(001) Cu2Sb surface (P4/nmm), 18.5 Å film / LDA / calculated energy band gap 0.00 eV [experimental value: bulk Cu2Sb (P4/nmm): band gap 0 eV (a metal, no gap)]
SbPO4 (P21/m) / r2SCAN+D3(BJ) / unit cell dimension a 4.725 Å / cell length b 6.743 Å / c-axis length 5.058 Å / crystallographic density D_x 4.484 g/cm^3 / average nearest-neighbor distance 1.610 Å / β (conventional cell) 95.06 deg [experimental value: a = 5.103, b = 6.772, c = 4.744 Å (monoclinic layered, 300 K, powder XRD, on the paper's own axes), density 4.45 g/cm³ (X-ray density)]
Ti2Cl3IBr2 (Pm) / PBE+D3(BJ) (remark: doubtful) / spin polarisation in the vicinity of the Fermi level 23.80 %
(101) AgTi2 surface (I4/mmm), 11.4 Å film / PBEsol / density of electronic states g(E) within roughly 0.2 eV on either side of the Fermi level 1.116 states/eV per atom
(001) CuAl surface (Pmmn), 5.2 Å film / PBE+D3(BJ) / WF 3.77 eV
ZnCdO2 (Cmmm) / LDA / V/N 14.0 A^3/atom
Li2O (R-3m), under +1.6% of biaxial strain in the (111) plane / PBEsol / unit cell dimension a 3.294 Å / c-axis length 7.874 Å
La2KRbTe4 (C2/m) / PET-OMat-S (machine-learned potential) / wavenumber of the lowest-lying optical phonon at the Brillouin zone centre (negative if imaginary) 50.08 cm^-1
(010) Zn3MgO4 surface (Amm2), 7.9 Å film / PBE+D3 / electron affinity χ 5.80 eV
(110) rock-salt LiI surface, 8.5 Å film / r2SCAN / ionization potential (IP) 6.23 eV [experimental value: LiI (Fm-3m): ionisation energy 7.3 eV (photoemission threshold)]
SO6I2 (C2/c), nanosheet, 1 layer / PBE+D3(BJ) / energy of cleavage 0.23 J/m^2
NbGaS2Se2 (Pm), neutral S vacancy (V_S) (2-fold site), 24-atom cell / optB88-vdW / calculated energy of the lowest unoccupied state relative to the highest occupied state 0.052 eV